{"formula": "rock-salt GaTe", "sg": "Fm-3m", "case": "(100) surface, ending in GaTe over GaTe", "xc": "r²SCAN", "workfunction [eV]": 4.69}
{"formula": "Zr2SeS3", "sg": "C2/m", "case": "(100) surface, ending in Se over 3 S, from the bulk band edges", "xc": "r2SCAN+rVV10", "ionization energy [eV]": 6.38, "measured": "ZrS1.5Se0.5 (alloy, P-3m1): ionisation energy = 6.74 eV ((001) face, photoemission threshold)"}
{"formula": "Ag2HgGeS4", "sg": "Pc", "case": "self-trapped hole", "xc": "r²SCAN", "remark": "no self-trapped carrier was found", "self-trapping energy [eV]": 0.00}
{"formula": "Sr₃ScP₃", "sg": "P2₁/c", "case": "Sc antisite on the Sr site, site 4e at 0.31 0.74 0.79", "xc": "HSE06", "remark": "further charges may be stable", "(+1/0) charge transition level above the VBM [eV]": 1.93, "(+1/0) charge transition level below the CBM [eV]": 0.42}
{"formula": "SiSe2", "sg": "I-42d", "case": "N on Se's site", "xc": "r2SCAN+rVV10 with HSE06 band edges", "remark": "further charges may be stable", "(0/-1) charge transition level above the VBM [eV]": 0.57, "(0/-1) charge transition level below the CBM [eV]": 2.71}
{"formula": "MgPu₂Br₆", "sg": "C2/m", "xc": "HSE06", "computed monolayer bandgap Eg [eV]": 1.24}
{"formula": "Nb₃SiTe₆(010)", "sg": "Pnma", "case": "top layer 3 Te, then Nb₃Si", "xc": "r2SCAN+rVV10", "E_surf [J m⁻²]": 0.19}
{"formula": "BaLa₂Sc₂O₇", "sg": "P4₂/mnm", "case": "La antisite on the Sc site, in the growth that favours it most", "xc": "r2SCAN with HSE06 band edges", "E_f(q = +2, EF = E_VBM) [eV]": 0.72, "E_f(q = +1, EF = E_VBM) [eV]": 0.74, "E_f(q = 0, EF = E_VBM) [eV]": 1.49}
{"formula": "ZnTeSe (Se content 62.2%)", "sg": "F-43m", "case": "statistically disordered mixed crystal", "xc": "r2SCAN+rVV10", "average nearest-neighbor distance d(Zn–Te) [Å]": 2.60, "average nearest-neighbor distance d(Zn–Se) [Å]": 2.46}
{"formula": "alpha-Cr₂O₃(10-11)", "case": "top layer O, then Cr, O and Cr", "xc": "r2SCAN+U", "occupied surface-state level above the bulk VBM [eV]": 0.81, "unoccupied surface-state position below the conduction band edge [eV]": 0.65, "half the trace of the surface stress tensor (tensile positive) [N/m]": 0.3}
{"formula": "Ag₈In(100)", "sg": "I4/mmm", "case": "top layer a half-occupied layer of Ag₂In, then 3 Ag", "xc": "r²SCAN", "E_surf [J m⁻²]": 1.03}
{"formula": "Bi₄InTe₇", "sg": "P-3m1", "xc": "r2SCAN+rVV10", "Fermi-level density of states g(EF) in the presence of SOC [per eV per atom]": 0.41}
{"formula": "anatase TiO₂", "sg": "I4₁/amd", "case": "Ti vacancy", "xc": "HSE06", "defect magnetic moment μ in the q = -4 state [μ_B]": 0}
{"formula": "LiBeP", "sg": "P4/nmm", "case": "P vacancy", "xc": "r2SCAN with HSE06 band edges", "(+1/0) charge transition level above the VBM [eV]": 1.73, "(+1/0) charge transition level below the CBM [eV]": 0.04}
{"formula": "BaBiBS4", "sg": "C2/m", "case": "Sn on Bi's site", "xc": "DD-RSH-CAM", "(+1/-1) charge transition level above the VBM [eV]": 1.56, "(+1/-1) charge transition level below the CBM [eV]": 1.70}
{"formula": "h-BN", "case": "Fe incorporated on the B sublattice", "xc": "DD-RSH-CAM", "emission bandwidth at room temperature for hole capture by a center of charge -1 [eV]": 0.61}
{"formula": "HfSiO₄", "sg": "I4₁/amd", "case": "B incorporated on the Si sublattice", "xc": "PBE0", "(+1/0) charge transition level above the VBM [eV]": 1.03, "(0/-1) charge transition level above the VBM [eV]": 1.55}
{"formula": "Sr2CaP2", "sg": "Ibam", "case": "interstitial P", "xc": "HSE06", "(+1/-1) charge transition level above the VBM [eV]": 0.68, "(+1/-1) charge transition level below the CBM [eV]": 1.28}
{"formula": "β-SrCN₂(01-12)", "sg": "R-3m", "case": "top layer N, then SrC", "xc": "r²SCAN", "outward displacement of the outermost N atoms relative to the slab centre [Å]": -0.24}
{"formula": "Tm₂Mo₃Si₄(010)", "sg": "P2₁/c", "case": "top layer TmMo, then Si", "xc": "r²SCAN", "workfunction [eV]": 3.42}
{"formula": "TiSn₂O₄", "sg": "P4₂/mbc", "case": "Ti self-interstitial", "xc": "r2SCAN with HSE06 band edges", "emission bandwidth at room temperature for hole capture by a center of charge +3 [eV]": 0.50}
{"formula": "AgAlP₂S₆", "sg": "Fdd2", "case": "N incorporated on the S sublattice, site 16b at 0.02 0.24 0.5", "xc": "r2SCAN with HSE06 band edges", "(0/-1) charge transition level above the VBM [eV]": 0.76, "(0/-1) charge transition level below the CBM [eV]": 2.40}
{"formula": "ZnTeS (S content 37.8%)", "sg": "F-43m", "case": "statistically disordered mixed crystal", "xc": "r2SCAN+rVV10", "heat of formation [eV per atom]": -0.65}
{"formula": "C₆H₅Cl₂NaO₄S", "sg": "P2₁/c", "case": "C vacancy, site 4e at 0.42 0.07 0.75", "xc": "r2SCAN+rVV10 with HSE06 band edges", "remark": "further charges may be stable", "no. of unpaired electrons for defect charge +1": 1, "no. of unpaired electrons for defect charge 0": 0.00}
{"formula": "alpha-Si3N4", "sg": "P31c", "case": "interstitial Li, in the growth that favours it most", "xc": "r2SCAN with HSE06 band edges", "remark": "further charges may be stable", "defect formation energy at mid-gap [eV]": 0.72}
{"formula": "Y2O2Te", "sg": "I4/mmm", "case": "N on Te's site, in the growth that favours it most", "xc": "r2SCAN with HSE06 band edges", "defect formation energy at mid-gap [eV]": 2.15}
{"formula": "BaTa₂O₆", "sg": "P-31m", "case": "Ta vacancy, in the growth that favours it most", "xc": "r2SCAN with HSE06 band edges", "E_f(q = +3, EF = E_VBM) [eV]": 4.09, "E_f(q = +2, EF = E_VBM) [eV]": 4.34, "E_f(q = 0, EF = E_VBM) [eV]": 6.67, "E_f(q = -1, EF = E_VBM) [eV]": 8.63, "E_f(q = -2, EF = E_VBM) [eV]": 11.35, "E_f(q = -4, EF = E_VBM) [eV]": 17.04}
{"formula": "GaP", "case": "Si incorporated on the Ga sublattice adjacent to N incorporated on the P sublattice", "xc": "HSE06", "defect magnetic moment μ in the q = +1 state [μ_B]": 0, "defect magnetic moment μ in the q = 0 state [μ_B]": 1, "defect magnetic moment μ in the q = -1 state [μ_B]": 0}
{"formula": "Tl₂UO₂S₂", "sg": "C2/m", "xc": "r2SCAN+rVV10", "electron affinity (EA) of a single layer [eV]": 3.98, "out-of-plane distance between a layer's outermost nuclei [Å]": 4.15, "repeat distance per layer in the bulk [Å]": 6.55, "closest interlayer contact distance [Å]": 3.34}
{"formula": "GaAl₃P₄(210)", "sg": "P-43m", "case": "top layer a half-occupied layer of GaAl, then 2 P", "xc": "r²SCAN", "E_surf [J m⁻²]": 1.43}
{"formula": "Sr3PdIrO6", "sg": "C2/c", "case": "(111) surface, ending in Sr over Sr and 2 O, from the bulk band edges", "xc": "HSE06", "ionization energy [eV]": 3.12}
{"formula": "BiCdS₂Br", "sg": "C2/m", "xc": "r2SCAN with HSE06 band edges", "p-type limit of EF − EV [eV]": 1.09, "EC − EF at the n-type dopability limit [eV]": 0.59}